antiperovskite SnBa$_{3}$O by DFT-PBEsol → atomic volume 31.3 A^3/atom [measured: volume 32.34 Å³/atom (diffraction)]
MnNbCo4 (space group Pmma), 2 + 2 superlattice by DFT-PBEsol → atomic volume 11.8 A^3/atom